YCo3B2 (P6/mmm): calculated and measured properties

Lattice constant a: calculated: HSEsol 5.023 Å; HSE06+D3 5.015 Å; PBE+D3 4.963 Å; vdW-DF3-opt2 4.963 Å; BLYP 5.072 Å; LAK 5.115 Å; r2SCAN+D3 5.011 Å; DFT (PBEsol) 4.949 Å; RPBE 5.041 Å; DFT (PBE) 5.006 Å; r2SCAN meta-GGA 5 Å; revTPSS 4.95 Å; DFT-LDA 4.907 Å; rev-vdW-DF2 4.968 Å | experiment: 5.033 Å (298 K); 5.032 Å (X-ray diffraction); 5.042 Å (298 K)
Band gap: calculated: HSEsol 0.00 eV; WC 0.00 eV; PBEsol+SOC 0.00 eV; HSE06 hybrid DFT 0.00 eV; DFT (PBEsol) 0.00 eV; r2SCAN meta-GGA 0.00 eV; LAK 0.00 eV; OFR2 0.00 eV; r2SCAN+rVV10 0.00 eV; DFT-LDA 0.00 eV; TM 0.00 eV; revTPSS 0.00 eV; HSE12s 0.00 eV; DFT (PBE) 0.00 eV | experiment: 0 eV (a metal, no gap)
Debye temperature: calculated: r2SCANh 637 K; rev-vdW-DF2 620 K; r2SCAN meta-GGA 646 K; revPBE+D3 645 K; revTPSS 645 K; vdW-DF2 570 K; BLYP 575 K; revPBE 607 K; MS2 653 K; DFT-LDA 645 K; DFT (PBEsol) 630.7 K; PET-OMAD-S (machine-learned potential) 576.2 K; BEEF-vdW 612 K; DFT (PBE) 615 K | experiment: 573 K (calorimetric, specific heat)
Lattice constant c: calculated: r2SCAN+rVV10 2.935 Å; vdW-DF3-opt2 3.013 Å; rVV10 3.036 Å; DFT-LDA 2.948 Å; r2SCAN0 2.953 Å; MS2 2.938 Å; HSEsol 2.911 Å; revTPSS 2.985 Å; r2SCAN+D3 2.928 Å; LAK 2.992 Å; r2SCAN meta-GGA 2.956 Å; r2SCANh 2.934 Å; DFT (PBE) 3.009 Å; DFT (PBEsol) 2.978 Å | experiment: 3.025 Å (X-ray diffraction)
Volume: calculated: B3LYP 11.15 Å³/atom; vdW-DF-cx 10.64 Å³/atom; DFT-LDA 10.27 Å³/atom; HSE06 hybrid DFT 10.51 Å³/atom; rev-vdW-DF2 10.75 Å³/atom; HSE06+D3 10.53 Å³/atom; r2SCAN meta-GGA 10.71 Å³/atom; vdW-DF2 11.52 Å³/atom; revTPSS 10.56 Å³/atom; LAK 11.3 Å³/atom; DFT (PBE) 10.88 Å³/atom; DFT (PBEsol) 10.52 Å³/atom; OFR2 10.59 Å³/atom; BLYP 11.31 Å³/atom | experiment: 11.11 Å³/atom (diffraction); 11.01 Å³/atom (diffraction); 11.18 Å³/atom (diffraction)